DFT-PBEsol run on AlIn3P4 (space group P3m1) finished: mean atomic volume = 24.1 Å3/atom
MACE-MPA-0 (machine-learned potential) run on GeBi2Se2Te2 (space group Pmm2) finished: mean atomic volume = 32.1 Å3/atom
MACE-MPA-0 (machine-learned potential) run on K4Zn3CdO6 (space group P1) finished: mean atomic volume = 16.6 Å3/atom
DFT-r2SCAN run on Au4NI (space group I-4m2) finished: mean atomic volume = 20.0 Å3/atom
PBE+D3 run on GaInS3 (space group R32) finished: mean atomic volume = 20.3 Å3/atom
Tersoff (force field) run on Si3Ge (space group P-4m2) finished: mean atomic volume = 20.6 Å3/atom
DFT-PBE run on Ti2SeS (space group Imm2) finished: mean atomic volume = 16.1 Å3/atom
GFN1-xTB (tight binding) run on Si4Ge3C (space group Pm) finished: mean atomic volume = 19.7 Å3/atom
MACE-MPA-0+D3(BJ) (machine-learned potential) run on Ga5Al3In2N10 (space group Pm) finished: mean atomic volume = 9.7 Å3/atom
revPBE run on ScLiTe2 (space group R3m) finished: mean atomic volume = 35.8 Å3/atom
PBEsol+D3(BJ) run on W2S3Se (space group C2/m) finished: mean atomic volume = 17.1 Å3/atom
PET-OMat-S+D3(BJ) (machine-learned potential) run on ZrHfSe4 (space group C2/m) finished: mean atomic volume = 24.3 Å3/atom
DFT-r2SCAN run on MgCdZr2Ni4In2 (space group Amm2) finished: mean atomic volume = 16.9 Å3/atom
DFT-r2SCAN run on In3Al3Y2N8 (space group Cmm2) finished: mean atomic volume = 14.0 Å3/atom
DFT (LDA) run on LaOI (space group P4/nmm) finished: mean atomic volume = 24.6 Å3/atom [measured: volume = 26.12 Å³/atom (diffraction)]
PBE+D3(BJ) run on 2H-SnS2 finished: mean atomic volume = 22.5 Å3/atom
DFT (LDA) run on TiSnS4 (space group P2/m) finished: mean atomic volume = 19.7 Å3/atom
PBE+D3(BJ) run on Hf2S2SeTe (space group Pm) finished: mean atomic volume = 24.2 Å3/atom
DFT (LDA) run on Al2InSc2N5 (space group Imm2) finished: mean atomic volume = 10.2 Å3/atom
DFT-PBEsol run on TiGeSi (space group C2/c) finished: mean atomic volume = 14.6 Å3/atom
DFT-r2SCAN run on NbRu2Al (space group Fm-3m) finished: mean atomic volume = 14.6 Å3/atom [measured: volume = 14.43 Å³/atom (diffraction)]
PBE+D3(BJ) run on Hf2PS2Cl (space group Pm) finished: mean atomic volume = 21.9 Å3/atom
DFT-r2SCAN run on Tl2RbCsCl6 (space group F-43m) finished: mean atomic volume = 34.5 Å3/atom
DFT-PBEsol run on Nb3Te4 (space group P63/m) finished: mean atomic volume = 25.3 Å3/atom [measured: volume = 25.69 Å³/atom (diffraction)]
PET-OMat-S (machine-learned potential) run on VSb2 (space group I4/mcm) finished: mean atomic volume = 20.4 Å3/atom [measured: volume = 20.18 Å³/atom (293 K, diffraction)]
MACE-MPA-0+D3(BJ) (machine-learned potential) run on Zn2CdSe3 (space group P63mc) finished: mean atomic volume = 24.7 Å3/atom
DFT-PBEsol run on InAgRb2Br5Cl (space group I4mm) finished: mean atomic volume = 31.2 Å3/atom
PET-MAD-S 1.6 (machine-learned potential) run on Ti2Zr2HfN5 (space group Immm) finished: mean atomic volume = 11.1 Å3/atom
SevenNet-l3i5 (machine-learned potential) run on Sn4PbSrBa2O12 (space group I4/mmm) finished: mean atomic volume = 14.3 Å3/atom
DFT (LDA) run on WS2 (space group Cm) finished: mean atomic volume = 16.9 Å3/atom [measured: WS2 (R3m): volume = 17.74 Å³/atom (diffraction)]
MACE-MPA-0+D3(BJ) (machine-learned potential) run on Mo2W2Se7Te (space group Pm) finished: mean atomic volume = 21.0 Å3/atom
SevenNet-l3i5+D3(BJ) (machine-learned potential) run on ZrHf2Se6 (space group R-3) finished: mean atomic volume = 24.6 Å3/atom